Simulation summary

Experiment gives unstrained VO2 (monoclinic, P21/c) an optical gap of 0.62 eV (semiconducting phase, just below the 340 K transition, optical measurements). Calculations on paramontroseite VO2 [Pnma] (under biaxial strain of -2.4% in the (010) plane) with HSE12s (remark: doubtful) yield a calculated band gap of 2.00 eV.
With HSE06+D3(BJ), we obtain for BiSbS2F2 [Pmn21] a formation energy of -1.29 eV/atom.
In experiments on SiO2 (P3221), the volume is 12.55 Å³/atom (diffraction). Calculations on seifertite (SiO2) [Pbcn] with DFT-r2SCAN yield a volume of 7.7 Å³/atom.
Calculations on ordered Ge0.5Si0.5O2 [I41md] (uniaxial strain ∥ [110]: +1%) with PBE0 yield a calculated smallest direct gap of 5.978 eV.
With PET-OMat-S (machine-learned potential), we obtain for MgY2Al7 [P-4m2] a formation energy of -0.25 eV/atom.
With DFT-HSE06, we obtain for CaSnF6 [Fm-3m] a calculated smallest direct gap of 8.088 eV.
Calculations on MgCu2SiSeTe3 [Cm] (under biaxial strain of +0.75% in the (001) plane) with HISS yield a volume of 26.4 Å³/atom.
Calculations on Fe2Ni [C2/m] with SevenNet-l3i5 (machine-learned potential) yield a volume of 11.7 Å³/atom.